First-principles data

## half-Heusler ScAuSn
r2SCAN results
unit cell dimension a: 6.465 Å
experiment: a = 6.419 Å (X-ray diffraction)

## CsCNS in Pnma
PBEsol results
unit cell dimension a: 7.944 Å
unit-cell edge length b: 6.244 Å
unit cell dimension c: 8.263 Å
experiment: a = 7.978, b = 6.332, c = 8.332 Å (diffraction, on the paper's own axes)